Computed values

At the PBEsol+D3 level, the (11-20) surface of Ga4AlSb5 in R3m (4.4-Å-thick slab) shows an ionization potential (IP) of 4.82 eV.
According to PBEsol, an In substitutional on Cd (InCd) (site 1 of 2) in MgCd2ZnO4 in P3m1 (site fraction 1/8) has a unit-cell edge length a of 3.396 Å, a lattice parameter c of 11.23 Å, an average distance from the dopant site to its 4 nearest neighbors of 2.081 Å and an atomic volume change ΔΩ/Ω0 of 0.277 %.
At the PBEsol level, rock-salt ZrN in Fm-3m (remark: doubtful: it includes the strain energy of another functional's geometry) shows an E_f of -1.96 eV per atom. In the lab, it shows a formation enthalpy of -87 kcal/mol (298 K).
At the r2SCAN level, the (001) surface of natroxalate (NaCO2) (20.8-Å-thick slab) shows a nearest-neighbor distance averaged over all atoms of 1.520 Å, a separation of the film's two opposite outermost atomic planes of 19.26 Å and a closest atom–atom distance of 1.231 Å.
According to PBE, the (111) surface of Sr2CoH6 in Fm-3m (4.3-Å-thick slab) has a calculated band-gap energy of 0.00 eV.
At the PBE+D4 level, neutral H in an interstitial position (H_i) in B1 zinc oxide (32 atoms/cell) shows a calculated max. energy gap near EF of 0.565 eV and a calculated HOMO-LUMO energy gap ΔEHL of 0.000 eV. In the lab, undoped ZnO (hexagonal, P63mc) shows a band gap of 3.3 eV.
At the r2SCAN level, a La substitutional on Mg (LaMg) (site 1 of 2) in MgZn2O3 in P3m1 (site fraction 1/6) shows a calculated max. energy gap near EF of 1.410 eV and a calculated HOMO-LUMO energy gap ΔEHL of 0.000 eV. Measurements on MgZn2O3 (alloy, P63mc) find a band gap of 3.99 eV (film, optical transmission).
At the PBEsol level, a sheet of Cr4O4BrCl3 shows a net magnetization of 1.00 Bohr magnetons per atom.
At the r2SCAN level, the (11-20) surface of Pb3Sn2SSe4 in R3m (8.5-Å-thick slab) shows an electron affinity χ of 3.38 eV.
At the WC level, the (100) surface of alpha-LiSiNO (13.0-Å-thick slab) (remark: doubtful: it includes the strain energy of another functional's geometry) shows a γ_surf of 1.82 J/m^2.
At the MACE-MPA-0 (machine-learned potential) level, FeCo2Ni3 in P4mm shows a Hill-averaged shear modulus GH of 91.75 GPa, a polycrystalline Young's modulus (Hill) of 238.0 GPa, an elastic constant C11 of 347.5 GPa, an elastic constant C12 of 83.22 GPa, an elastic constant C13 of 155.0 GPa and an elastic constant C33 of 275.9 GPa.
According to HSEsol, P substituting for Se (site 2 of 3) in Tl2Ga2SSe3 in P3m1 (8.33% P) (remark: doubtful) has a net μ_spin per cell of 0.500 Bohr magnetons and a largest local magnetic moment (spin contribution) of 0.082 Bohr magnetons.
At the r2SCAN level, the (110) surface of cubic potassium fluorosilicate (11.4-Å-thick slab) shows an ionization potential (IP) of 8.75 eV.
According to WC, the (010) surface of CoCuSi2 in Pmc2_1 (17.0-Å-thick slab) (remark: doubtful: it includes the strain energy of another functional's geometry) has a γ_surf of 2.03 J/m^2.
At the PBEsol level, Au2GaSn2Bi in P-4m2 shows a unit-cell edge length a of 4.691 Å, a lattice parameter c of 6.606 Å, a crystal density of 10.39 g/cm³, a nearest-neighbor distance averaged over all atoms of 2.838 Å and an average distance from Bi to its 10 nearest neighbors of 3.178 Å.
According to optB86b-vdW, the (001) surface of cubic palladium diselenide (6.2-Å-thick slab) has an electronic density of states near the Fermi level (within about 0.2 eV) of 0.254 states/eV per atom.
At the HSE06 level, Y2ScInAlN5 in Imm2 shows a calculated band-gap energy of 1.94 eV.
At the PET-MAD-S 1.6 (machine-learned potential) level, the (11-20) surface of RbScO2 in R-3m (9.6-Å-thick slab) shows a γ_surf of 0.84 J/m^2.
According to PBE, a Sb substitutional on Se (SbSe) in Sn3SeTe2 in P-3m1 (-0.75% biaxial strain in the (0001) plane (cubic {111}), 1 in 4 substituted) has a ΔE_sub of 0.99 eV.
At the PBEsol level, the (010) surface of ZrNb2 in Fmmm (14.8-Å-thick slab) shows a density of states at the Fermi energy of 1.596 states/eV per atom.
At the r2SCAN level, a Pb substitutional on Zn (PbZn) in NaZnAs in P4/nmm (site fraction 1/8) shows a ΔE_sub of 2.24 eV.
According to PBE, BiRuO3 in R3c has a cell volume per atom of 12.3 Å3/atom.
According to PBEsol, the (11-20) surface of hcp ruthenium in P6_3/mmc (8.2-Å-thick slab) (remark: doubtful: it includes the strain energy of another functional's geometry) has a γ_surf of 3.98 J/m^2.
According to PBE+D3(BJ), the (11-20) surface of In2NP in P3m1 (7.8-Å-thick slab) (remark: doubtful: it includes the strain energy of another functional's geometry) has a γ_surf of 0.62 J/m^2.
At the r²SCAN+D3(BJ) level, TaNbC2 in P4/mmm shows an elastic constant C13 of 112.0 GPa, an elastic constant C33 of 792.0 GPa and an elastic constant C44 of 200.7 GPa.
At the PBEsol level, the (001) surface of rock-salt YAs in Fm-3m (14.6 Å film) shows a calculated band-gap energy of 0.00 eV.
According to r2SCAN, Mn4SbAs3 in P-6m2 has a net magnetization of 1.72 Bohr magnetons per atom.
According to r2SCAN, ZrTiV2Co4Si4 in Pm (remark: doubtful: it includes the strain energy of another functional's geometry) has an E_f of -0.64 eV per atom.
At the PBE level, Si2TeS3 in C2 shows a crystal density of 2.924 g/cm³, a nearest-neighbor distance averaged over all atoms of 2.225 Å, a unit-cell edge length a of 10.46 Å, a b-axis length of 5.752 Å, a lattice parameter c of 6.137 Å and a conventional unit-cell parameter β of 120.6 °.
At the HSEsol level, a slab model of the (110) surface of indium arsenide (InAs) (film thickness ~9 Å) shows an electron affinity χ of 3.87 eV.
At the PBE level, a Sb substitutional on Ge (SbGe) (site 4 of 4) in Sn3SiGe4 in P3m1 (doped with 6.25% antimony) shows an electronic density of states near the Fermi level (within about 0.4 eV) of 0.144 states/eV per atom.
According to r2SCAN, the (100) surface of BaCdSbF in P4/nmm (4.6-Å-thick slab) has a γ_surf of 0.54 J/m^2.